DFT results

gallium aluminum arsenide (GaAl2As3) (I-4m2), (100) surface, 6.0 Å thick film; DFT (r2SCAN) (remark: doubtful: it includes the strain energy of another functional's geometry); surface energy: 0.87 J/m2
ordered Cs0.5Rb0.5O (Imm2); MS2; hole mass (harmonic mean over directions): 1.918 m_e
CdSbS2Cl(001) surface (Pnma), 19.2 Å thick film; PBE+D3 (remark: doubtful: it includes the strain energy of another functional's geometry); surface energy: 0.41 J/m2
stishovite (SiO2), (100) surface, 14.7 Å thick film; LAK; ionization potential: 9.09 eV [measured: SiO2 (amorphous): ionisation energy = 9.4 eV]
Si4GeC3 (P-43m), substitutional Al on the Si site, Al doping level: 25%; DFT (PBE); lattice constant a: 4.720 Å; mean distance from the doped site to its 4 nearest neighbours: 2.143 Å; change in volume per atom: 2.069 %
In4P3N (P-43m), neutral N vacancy, vs. pure elements, 32 atoms/cell; DFT (PBEsol) (remark: doubtful: it includes the strain energy of another functional's geometry); formation energy: 1.41 eV
lanthanum titanium tantalum oxide (LaTi2TaO8) (I-4m2); PW91; theoretical smallest direct gap: 2.605 eV
tungsten sulfide (WS2) (P6_3/mmc), two-dimensional (2D) nanosheet, 2L; hybrid DFT (HSE06); ionization potential: 5.66 eV [measured: WS2 (R3m): ionisation energy = 5.74 eV (film, 1 layer)]
Hf3O (R-3c), F substituting for O, 1 in 8; SevenNet-0 (machine-learned potential); substitution energy: 1.55 eV
ordered Sc0.25In0.5Al0.25N (Cmmm); DFT (r2SCAN) (remark: doubtful: it includes the strain energy of another functional's geometry); formation energy: -0.72 eV/atom
InGa2AlAs4 (R3m), (11-20) surface, 6.2 Å film; PET-OMAD-S (machine-learned potential); surface energy: 0.63 J/m2
2H-WTe2; HSE06@PBE; theoretical band gap: 1.20 eV [measured: WTe2 (1T' monolayer, Pmn21): band gap = 0.06 eV (monolayer, film, doped, ARPES)]
ordered Cd0.5Hg0.5Se(11-20) surface (P3m1), 8.7 Å thick film; PET-OMat-S (machine-learned potential); surface energy: 0.16 J/m2
HfZrTi2N4 (R-3m); PET-MAD-S 1.6 (machine-learned potential); volume: 10.7 Å³/atom
Li2SbNbO6(11-20) surface (R-3), 10.4 Å thick film; DFT (PBE); electron affinity: 5.02 eV
Si3C(11-20) surface (R3m), 5.1 Å thick film; DFT (PBE); work function: 5.02 eV
CrOBr (Pmmn), neutral O vacancy, vs. pure elements, 24 atoms/cell; DFT-LDA (remark: doubtful: it includes the strain energy of another functional's geometry); formation energy: 5.34 eV
CuPt-ordered InP0.5As0.5(11-20) surface (R3m), 6.3 Å thick film; PET-MAD-S 1.6 (machine-learned potential); surface energy: 0.69 J/m2
theta-Al2O3(001) surface, 5.5 Å thick film; DFT (PBEsol); mean distance to the nearest neighbour: 1.751 Å; distance between the film's outermost nuclei: 4.276 Å; shortest distance between two atoms: 1.716 Å
platinum nickel germanide (PtNiGe2) (P2_1/c), (010) surface, 14.8 Å thick film; DFT (PBEsol); work function: 4.67 eV
CaAu5 (F-43m), neutral O interstitial, 24-atom cell; DFT (PBE); density of states within about 0.4 eV of the Fermi level: 0.262 states/eV per atom
ordered Cs0.5Rb0.5SrCl3 (Amm2); PBE+D3(BJ); volume: 33.0 Å³/atom
magnesium zinc oxide (Mg5ZnO6) (C2/m), neutral O vacancy (next to 4 Mg and 2 Zn), 24-atom host supercell; DFT (r2SCAN); mean outward shift of the defect site's first shell of neighbours: -0.035 Å; largest shift of a host atom: 0.373 Å
Mo3CrN4 (P-6m2), (11-20) surface, 4.2 Å film; DFT (r2SCAN) (remark: doubtful); work function: 4.07 eV
ordered WS1.5Te0.5 (P3m1), neutral Te vacancy, vs. pure elements, 24 atoms/cell; PBE+D3(BJ); formation energy: 1.57 eV
rock-salt SnSe (Fm-3m); DFT (PBEsol); volume: 26.2 Å³/atom [measured: volume = 27.27 Å³/atom (diffraction)]
ordered PtS0.5Se1.5 (Pm); rev-vdW-DF2; volume: 20.0 Å³/atom
MgZnCl4 (C2/m); PET-OMat-S+D3(BJ) (machine-learned potential); shear modulus (Hill average): 14.07 GPa; Young's modulus (Hill average): 35.39 GPa
intermetallic Mn3FePt5Ni7 (P2); DFT (PBEsol); magnetic moment: 1.16 μB/atom
lanthanum scandium niobium oxide (LaScNb2O8) (Cm); DFT (PBEsol) (remark: doubtful); electron effective mass: 1.47 m_e
CuFeSe2 (P-42m), neutral Fe vacancy, 32-atom cell, from the pure elements; PET-OMat-S (machine-learned potential); formation energy: 0.56 eV
In2SeS (P-6m2), Cl substituting for Se, 1 in 8; DFT-LDA (remark: doubtful: the moment doesn't fit the electron count, so bands are partly filled on this k-mesh); net spin moment of the cell: 0.556 μB; largest spin moment on one atom: 0.105 μB